Computed values

CuSb2Se6 [C2/m] by MVS -> theoretical VBM–CBM gap 0.00 eV
SrPdSb [P6_3/mmc] by rVV10 -> theoretical VBM–CBM gap 0.00 eV
Pb3CdS4 [R-3m], in the unit cell of Pb3CdSe4 by PBE0 -> theoretical VBM–CBM gap 1.88 eV
NaCaLuH6 [P-6] by WC -> theoretical VBM–CBM gap 3.00 eV
rock-salt ZnO [Fm-3m], +1.5% uniaxial strain along [001], other dimensions held by PBEsol+D3 -> theoretical VBM–CBM gap 0.70 eV; vs experiment: unstrained ZnO (phase not stated): band gap 3.37 eV (direct, bulk, approximate)
SrAg2Hg6 [Immm] by PBEsol -> theoretical VBM–CBM gap 0.00 eV
GaBN2 [R3m] by HSE06@PBE -> theoretical VBM–CBM gap 4.14 eV
CaInI3 [Cmcm] by r2SCAN -> theoretical VBM–CBM gap 3.13 eV
ZrPt2 [Immm] by LDA -> theoretical VBM–CBM gap 0.00 eV
Ca2NbBiO6 [R3] by MS2 -> theoretical VBM–CBM gap 2.87 eV
ordered Mg0.5Zn0.5S [Pmc2_1], -3.6% strain along [010], no Poisson relaxation by PBEsol+D3(BJ) -> theoretical VBM–CBM gap 2.76 eV
Li2MnCl4 [I-4], moments aligned in the same direction by DD-r2SCANH -> theoretical VBM–CBM gap 7.83 eV
La4Sc2O [I4/mmm] by HSE06 -> theoretical VBM–CBM gap 0.00 eV
YWN3 [C2/c], at a pressure of 7.5 GPa by DD-r2SCANH -> theoretical VBM–CBM gap 3.63 eV
Ga2Se3 [P61], -0.5% biaxial strain in the (10-10) plane by HSE06 -> theoretical VBM–CBM gap 1.98 eV; vs experiment: unstrained Ga2Se3 (β, Cc): band gap 2.04 eV (77 K, indirect, electroabsorption)
Al [Pm-3n] by rMS-RPBEl -> theoretical VBM–CBM gap 0.00 eV; vs experiment: Al (Fm-3m): band gap 0 eV (a metal, no gap)
Ti3SiB [Cmcm], on the lattice of Ti3SiC by optB88-vdW -> theoretical VBM–CBM gap 0.00 eV
CaSbSe3 [R-3] by PBE0-1/3 -> theoretical VBM–CBM gap 3.36 eV
ordered ScTe0.75Se0.25 [Cmmm], uniaxial strain ∥ [100]: -1.2% by SCAN -> theoretical VBM–CBM gap 0.00 eV
Hf4Ni3 [P6/mmm] by PBEsol -> theoretical VBM–CBM gap 0.00 eV
FePd6Ni2 [Fmmm] by BEEF-vdW -> theoretical VBM–CBM gap 0.00 eV
MnPtO4 [C2/m] by r2SCAN+rVV10 -> theoretical VBM–CBM gap 1.24 eV
Cd3ZnS3Te [P3m1], at a pressure of 2 GPa by HSE06 -> theoretical VBM–CBM gap 0.66 eV
wurtzite AlN [P63mc], +4.5% shear strain between [1-100] and [11-20] by HSEsol -> theoretical VBM–CBM gap 5.56 eV; vs experiment: unstrained AlN (wurtzite, P63mc): band gap 6.2 eV (300 K, direct)
In4TeSe2S [P3m1] by PBEsol+D3(BJ) -> theoretical VBM–CBM gap 0.27 eV
AgBi2S3Cl [P2_1/m], biaxial ε∥ = +1%, (001) plane by rSCAN -> theoretical VBM–CBM gap 0.79 eV
FeSi-type PtAl, uniaxial strain ∥ [110]: +1.5% by HSEsol -> theoretical VBM–CBM gap 0.00 eV; vs experiment: unstrained PtAl (cubic chiral B20 (FeSi type), P213): band gap 0 eV (metallic, no gap)
CdZn2O3 [P3m1], +2.25% biaxial strain in the (10-10) plane, other dimensions held by revPBE0 -> theoretical VBM–CBM gap 1.90 eV
U2PN2 [I4/mmm] by LDA -> theoretical VBM–CBM gap 0.00 eV
YAB (YAl3B4O12) [R32] by LDA -> theoretical VBM–CBM gap 5.32 eV; vs experiment: optical gap 7.29 eV (vacuum-ultraviolet transmission cutoff)
BaTiAs2O8 [P-3], +4.5% (0001) biaxial strain, out-of-plane dimension fixed by PBEsol -> theoretical VBM–CBM gap 2.69 eV
beta′-MoO3 by HSE06 -> theoretical VBM–CBM gap 2.76 eV; vs experiment: MoO3 (Pnma): band gap 2.9 eV